compound & space group & case & theory & remark & result & experiment \\
\hline
gas-phase dissociation AcOEt → CH3C(O)OCH2 + CH3 & - & parent molecule: ethyl acetate & B2GP-PLYP-D3(BJ)//ωB97X-D3(BJ) & not checked against measurements; a structure keeps a stray imaginary mode & bond dissociation energy at 0 K 3.69 eV & - \\
Mo3Al(110) & #223 & outer planes as cut: Al2/Mo2/Mo2/Mo2 at depths of 0.0/0.9/1.8/2.6 Å & RPBE//rev-vdW-DF2 & not checked against measurements & specific surface energy (at mid-range chemical potentials) 2.18 J/m2 & - \\
CCHCHCHCCHC adsorbed on Rh(211) & - & - & rev-vdW-DF2 & this method missed its lab check & E_form using CH4 gas and H2 gas as references 6.34 eV & - \\
model native oxide of W: a-WO3, 4.1 OH nm⁻² & - & reaction MoCl5 → MoCl4* + Cl*, 1.46 nm² cell, gas at 10 Pa & transition-state theory on rev-vdW-DF2//r²SCAN+rVV10 & this method missed its lab check on sticking probabilities; one patch of a glass that a learned potential made; the saddle may be that of another motion; with estimated vibrations & lg(k/s⁻¹) for the reaction starting from the adsorbed state, 250 °C 7.3 & - \\
a-HfO2 surface, OH coverage 6.7 nm⁻² & - & reaction O-H* + O-Hf(NMe2)3* → (O)2Hf(NMe2)2* + HNMe2 (later ligand exchange; following O-H* + Hf(NMe2)4 → O-Hf(NMe2)3* + HNMe2; the grafted Hf is bonded to one O and one OH of the surface), 1.19 nm² cell & r²SCAN+rVV10 & this method missed its lab check on barriers; one patch of a glass that a learned potential made & barrier height 0.00 eV; Ea,rev (from adsorbed products) 0.80 eV; energetic span of the reaction path, desorption included (largest rise from any state to a later one) 0.68 eV & - \\
CsCl-type ScRu & - & - & RPBE & - & lattice parameter along the a axis 3.238 angstrom & a = 3.203 Å (experimental lattice constant quoted from earlier work) \\
the reactant complex of the gas-phase ligand exchange SiHCl3 + AlCl3 → SiCl4 + AlHCl2 & - & singlet & PBE0-D3(BJ)//ωB97X-D3(BJ) & not checked against measurements & H_rel (298 K, separated reactants as zero) -38.7 kJ mol⁻¹ & - \\
reaction AlH2(hfac)* → AlH(hfac)* + H* on Ru(0001) & - & hfac: hexafluoroacetylacetonate & rev-vdW-DF2 & - & breaking Al-H bond distance at the TS 2.07 angstrom; ν‡ (magnitude of the imaginary frequency, fixed slab) 135 1/cm; net Bader charge of the adsorbate at the transition state -0.68 e; zero-point energy contribution to the forward activation barrier -0.02 eV & - \\
p(2×1)-O/Mo(110) (0.5 ML, threefold hollow) & - & O atom (bonded to C, and to 2 Mo of the surface) of intact adsorbed acetylacetone (enol), coverage 0.89 per nm² & PBEsol ΔSCF on r²SCAN+rVV10 geometries & its lab check passed, but had no case like this; at best metastable, as a reacted form is lower & O 1s core-electron binding energy (CEBE) from EF on a scale anchored to one measured line 532.17 eV & - \\
reaction Al(N(CH3)2)3Cl* → Al(N(CH3)2)2Cl* + N(CH3)2* on Al-terminated γ-TiAl(110) & - & - & r²SCAN+rVV10//rev-vdW-DF2 & this method puts whole depositions too far uphill; the slab's lower magnetic state isn't used & reaction energy E_rxn, non-interacting separate adsorbates -0.56 eV & - \\
hydroxylated α-cristobalite SiO2(101) with 4.9 single silanols per nm² & - & etch step (*O)3Si(OH) + SF4(g) → (*O)3SiF + SF3(OH)(g) (SF4 replacing OH), 1.63 nm² cell & ωB97M-V//r²SCAN+rVV10 with a CCSD(T) cluster correction & r2SCAN+rVV10 missed its lab check on barriers & ΔE‡ relative to the adsorbed state 1.14 eV; ETS relative to the separated reactants 0.69 eV; reverse activation barrier relative to the adsorbed products 1.21 eV; effective barrier including desorption, defined as the largest rise from any state to a later state 1.14 eV & - \\
decomposition of surface-bound W(CH3) to surface-bound W(CH2) and hydrogen adatom on W(110) & - & - & r²SCAN+rVV10//rev-vdW-DF2 & the same calculation in rev-vdW-DF2 missed its lab check & Ea from the adsorbed reactant 0.47 eV & - \\